Benchmark for CuAu (Imma)

Volume. Calculations give 15.02 Å³/atom with PBE, 14.55 Å³/atom with r2SCAN and 14.19 Å³/atom with revTPSS. In the lab it is 14.44 Å³/atom (diffraction).